First-principles data

[PET-OMAD-S+D3(BJ) (machine-learned potential)] ordered Mg0.25Zn0.75Te (space group #115) (remark: without LO-TO splitting): top zone-centre optical mode = 304 cm-1
[PET-OMAD-S+D3(BJ) (machine-learned potential)] ordered In0.2Ga0.8P0.2As0.8 (space group #160), (0001) in-plane biaxial strain of +1.5% (remark: without LO-TO splitting): top zone-centre optical mode = 356 cm-1
[PBEsol] wurtzite InP (space group P63mc), -1.6% biaxial strain in the (11-20) plane (remark: without LO-TO splitting): top zone-centre optical mode = 338 cm-1; vs observed: unstrained InP (zinc blende, F-43m): highest zone-centre phonon 302 cm⁻¹ (confocal micro-Raman)
[PBEsol] Ti2Ta2CN (space group #44) (remark: without LO-TO splitting): top zone-centre optical mode = 718 cm-1
[PET-OMat-S (machine-learned potential)] SnPdMg4 (space group #97) (remark: without LO-TO splitting): top zone-centre optical mode = 252 cm-1
[PET-MAD-S 1.6 (machine-learned potential)] MoBaN2 (space group #129) (remark: without LO-TO splitting): top zone-centre optical mode = 776 cm-1
[PET-OMat-S (machine-learned potential)] ordered Sn0.2Ge0.8 (space group #74), +2.4% biaxial strain parallel to (100), zero out-of-plane strain (remark: without LO-TO splitting): top zone-centre optical mode = 249 cm-1
[r2SCAN] BiLu2AsO8 (space group #5) (remark: without LO-TO splitting): top zone-centre optical mode = 781 cm-1
[PBEsol] CaNaCsH4 (space group #107) (remark: without LO-TO splitting): top zone-centre optical mode = 1218 cm-1
[PBEsol] MgGeN2 (space group #122) (remark: without LO-TO splitting): top zone-centre optical mode = 737 cm-1
[PET-OMAD-S (machine-learned potential)] In4AlSb5 (space group R3m) (remark: without LO-TO splitting): top zone-centre optical mode = 306 cm-1
[PBEsol] Ba3B2Ti3O12 (space group #189), (0001) in-plane biaxial strain of -0.8% (remark: without LO-TO splitting): top zone-centre optical mode = 1339 cm-1